Simulation summary

- Lu2Si2O7 (P21/m): GGA-PBEsol Hill shear modulus 66.77 GPa, Hill Young's modulus E_H 168.4 GPa, Poisson's ratio (Voigt–Reuss–Hill average) 0.261, polycrystalline longitudinal sound velocity 5.684 km/s, aggregate shear-wave velocity V_S 3.231 km/s [expt.: Lu2Si2O7 (C2/m): Young's modulus 178 GPa]
- Ir6PbGe (#187): SevenNet-l3i5 (machine-learned potential) Hill shear modulus 17.39 GPa, Hill Young's modulus E_H 50.54 GPa, single-crystal elastic constant C11 201.9 GPa, single-crystal elastic constant C12 130.1 GPa, single-crystal elastic constant C13 183.6 GPa, single-crystal elastic constant C33 354.9 GPa
- HfZr (R-3m): PET-OMat-S (machine-learned potential) Hill shear modulus 33.86 GPa, Hill Young's modulus E_H 89.96 GPa, structural energy difference relative to the P-6m2 form 57.27 meV per atom, Poisson's ratio (Voigt–Reuss–Hill average) 0.328, polycrystalline longitudinal sound velocity 3.673 km/s, aggregate shear-wave velocity V_S 1.857 km/s
- Hg3SeTe2 (P3m1), on the lattice of Cd3SeTe2: PET-OMAD-S (machine-learned potential) Hill shear modulus 11.38 GPa, Hill Young's modulus E_H 31.55 GPa, single-crystal elastic constant C11 66.80 GPa, single-crystal elastic constant C12 38.23 GPa, single-crystal elastic constant C13 33.67 GPa, single-crystal elastic constant C33 71.52 GPa
- ordered In0.2Al0.8Sb (#8): SevenNet-l3i5 (machine-learned potential) Hill shear modulus 16.08 GPa, Hill Young's modulus E_H 42.96 GPa, Poisson's ratio (Voigt–Reuss–Hill average) 0.335, H_V (empirical estimate) 2.429 GPa, polycrystalline longitudinal sound velocity 3.842 km/s, aggregate shear-wave velocity V_S 1.913 km/s
- ordered Ge0.125Si0.875 (#121), keeping the SnSi7 lattice: PET-MAD-S 1.6 (machine-learned potential) Hill shear modulus 51.54 GPa, Hill Young's modulus E_H 122.7 GPa, single-crystal elastic constant C11 118.8 GPa, single-crystal elastic constant C12 39.72 GPa, single-crystal elastic constant C13 39.89 GPa, single-crystal elastic constant C33 118.1 GPa
- Cd2SnGeO6 (#146): MACE-MPA-0 (machine-learned potential) Hill shear modulus 43.36 GPa, Hill Young's modulus E_H 117.4 GPa, single-crystal elastic constant C11 252.6 GPa, single-crystal elastic constant C12 123.1 GPa, single-crystal elastic constant C13 75.44 GPa, single-crystal elastic constant C33 179.2 GPa
- GaAlAsSb (#156): LDA Hill shear modulus 35.54 GPa, Hill Young's modulus E_H 90.01 GPa, single-crystal elastic constant C11 117.8 GPa, single-crystal elastic constant C12 43.27 GPa, single-crystal elastic constant C13 29.98 GPa
- Pt2Ni2GeSi3 (#6): PET-OMat-S (machine-learned potential) Hill shear modulus 62.11 GPa, Hill Young's modulus E_H 164.7 GPa
- Sc4Se3Te3 (C2): PET-OMAD-S (machine-learned potential) Hill shear modulus 16.08 GPa, Hill Young's modulus E_H 41.34 GPa, Poisson's ratio (Voigt–Reuss–Hill average) 0.285, polycrystalline longitudinal sound velocity 3.193 km/s, aggregate shear-wave velocity V_S 1.750 km/s, θ_D from elastic constants 197.9 K
- w-BN (P63mc): LDA Hill shear modulus 402.6 GPa, Hill Young's modulus E_H 905.5 GPa, single-crystal elastic constant C11 985.3 GPa, single-crystal elastic constant C12 147.1 GPa, single-crystal elastic constant C13 65.47 GPa [expt.: BN (cubic, F-43m): shear modulus 405 GPa (polycrystal, 298 K, binderless sintered, grain size 2-12 um); BN (hexagonal, P63/mmc): Young's modulus 33.9 GPa (ceramic, 297 K, hot-pressed, 97% BN, perpendicular to molding pressure)]
- ordered Si0.5Sn0.5 (#44): r²SCAN Hill shear modulus 40.18 GPa, Hill Young's modulus E_H 99.47 GPa, Poisson's ratio (Voigt–Reuss–Hill average) 0.238, H_V (empirical estimate) 6.068 GPa, polycrystalline longitudinal sound velocity 5.102 km/s, aggregate shear-wave velocity V_S 2.993 km/s
- V6CuNi (#200): MACE-MPA-0 (machine-learned potential) Hill shear modulus 56.46 GPa, Hill Young's modulus E_H 148.6 GPa, single-crystal elastic constant C11 225.6 GPa, single-crystal elastic constant C12 88.87 GPa, single-crystal elastic constant C44 49.68 GPa, Poisson's ratio (Voigt–Reuss–Hill average) 0.316
- dhcp Al (#194): PET-OMat-S (machine-learned potential) Hill shear modulus 26.95 GPa, Hill Young's modulus E_H 72.38 GPa, ΔE vs. FCC 14.69 meV per atom [expt.: Al (Fm-3m): shear modulus 27 GPa (99.5% pure), Young's modulus 69 GPa (bulk)]
- YGa3N4 (#221), keeping the YSc3N4 lattice: PET-OMAD-S (machine-learned potential) Hill shear modulus 95.21 GPa, Hill Young's modulus E_H 226.5 GPa, single-crystal elastic constant C11 200.4 GPa, single-crystal elastic constant C12 82.01 GPa, single-crystal elastic constant C44 130.9 GPa
- ZnSnO2 (#6): BLYP Hill shear modulus 17.99 GPa, Hill Young's modulus E_H 50.12 GPa
- PtAg2Cu3 (#8): EAM (force field) Hill shear modulus 38.81 GPa, Hill Young's modulus E_H 106.1 GPa
- SnCSi6 (#160): GGA-PBE Hill shear modulus 56.50 GPa, Hill Young's modulus E_H 140.7 GPa, single-crystal elastic constant C11 173.2 GPa, single-crystal elastic constant C12 56.02 GPa, single-crystal elastic constant C13 47.25 GPa, single-crystal elastic constant C33 180.5 GPa
- chalcopyrite CdSnP2 (#122): LDA Hill shear modulus 33.36 GPa, Hill Young's modulus E_H 86.03 GPa, single-crystal elastic constant C11 97.63 GPa, single-crystal elastic constant C12 53.31 GPa, single-crystal elastic constant C13 53.85 GPa
- PbGeSiN4 (#6): MACE-MPA-0 (machine-learned potential) Hill shear modulus 33.13 GPa, Hill Young's modulus E_H 88.91 GPa, Poisson's ratio (Voigt–Reuss–Hill average) 0.342, polycrystalline longitudinal sound velocity 4.706 km/s, aggregate shear-wave velocity V_S 2.307 km/s, θ_D from elastic constants 321.0 K
- LiCrAsBr (#156): MACE-MPA-0 (machine-learned potential) Hill shear modulus 19.20 GPa, Hill Young's modulus E_H 49.91 GPa, single-crystal elastic constant C11 70.00 GPa, single-crystal elastic constant C12 29.83 GPa, single-crystal elastic constant C13 22.78 GPa, single-crystal elastic constant C33 82.77 GPa
- ordered Cs0.5Rb0.5I (#123): GGA-PBEsol Hill shear modulus 7.91 GPa, Hill Young's modulus E_H 19.79 GPa, single-crystal elastic constant C11 23.30 GPa, single-crystal elastic constant C12 10.08 GPa, single-crystal elastic constant C13 6.28 GPa
- ordered CdS0.75Se0.25 (#156): GGA-PBEsol Hill shear modulus 16.88 GPa, Hill Young's modulus E_H 46.24 GPa, single-crystal elastic constant C11 83.44 GPa, single-crystal elastic constant C12 50.37 GPa, single-crystal elastic constant C13 42.90 GPa
- TiSnO4 (#65): MACE-MPA-0 (machine-learned potential) Hill shear modulus 93.83 GPa, Hill Young's modulus E_H 241.2 GPa
- TaWIr2 (P4/mmm): MACE-MPA-0 (machine-learned potential) Hill shear modulus 148.8 GPa, Hill Young's modulus E_H 385.9 GPa, single-crystal elastic constant C11 582.0 GPa, single-crystal elastic constant C12 172.2 GPa, single-crystal elastic constant C13 206.6 GPa, single-crystal elastic constant C33 515.7 GPa
- MgCd2HgS4 (Cm): SevenNet-l3i5+D3(BJ) (machine-learned potential) Hill shear modulus 13.51 GPa, Hill Young's modulus E_H 37.48 GPa, Poisson's ratio (Voigt–Reuss–Hill average) 0.388, polycrystalline longitudinal sound velocity 3.888 km/s, aggregate shear-wave velocity V_S 1.666 km/s, θ_D from elastic constants 192.6 K
- rhombohedral GeSe: RPBE (remark: doubtful: it relaxed to a cell whose proportions differ from the given one's by over 8%) Hill shear modulus 17.07 GPa, Hill Young's modulus E_H 41.47 GPa, single-crystal elastic constant C11 80.16 GPa, single-crystal elastic constant C12 22.40 GPa, single-crystal elastic constant C13 15.52 GPa
- Y2InN3 (#12): MACE-MPA-0+D3(BJ) (machine-learned potential) Hill shear modulus 97.59 GPa, Hill Young's modulus E_H 243.4 GPa, maximum phonon frequency at Γ (simulation cell) 542.9 1/cm, energy relative to the Immm ordering -14.00 meV per atom, Poisson's ratio (Voigt–Reuss–Hill average) 0.247, polycrystalline longitudinal sound velocity 6.582 km/s
- CdTe (Fm-3m), on the lattice of MnTe: PET-OMat-S (machine-learned potential) Hill shear modulus 30.04 GPa, Hill Young's modulus E_H 82.74 GPa, single-crystal elastic constant C11 219.4 GPa, single-crystal elastic constant C12 58.56 GPa, single-crystal elastic constant C44 13.28 GPa, Poisson's ratio (Voigt–Reuss–Hill average) 0.377 [expt.: unstrained CdTe (F-43m): shear modulus 14 GPa (polycrystal, 298 K), Young's modulus 36.5 GPa (polycrystal, 298 K, hot-pressed), Poisson's ratio 0.4]
- WMoO6 (P21): PET-OMat-S (machine-learned potential) Hill shear modulus 51.75 GPa, Hill Young's modulus E_H 122.0 GPa, Poisson's ratio (Voigt–Reuss–Hill average) 0.179, polycrystalline longitudinal sound velocity 4.905 km/s, aggregate shear-wave velocity V_S 3.068 km/s, θ_D from elastic constants 415.6 K
- YTiS3 (Pm-3m): PET-OMat-S (machine-learned potential) Hill shear modulus 26.73 GPa, Hill Young's modulus E_H 73.18 GPa, single-crystal elastic constant C11 165.2 GPa, single-crystal elastic constant C12 57.04 GPa, single-crystal elastic constant C44 15.98 GPa
- SnS2 (#227): PBE+D3(BJ) Hill shear modulus 28.52 GPa, Hill Young's modulus E_H 70.03 GPa, single-crystal elastic constant C11 68.77 GPa, single-crystal elastic constant C12 29.88 GPa, single-crystal elastic constant C44 36.87 GPa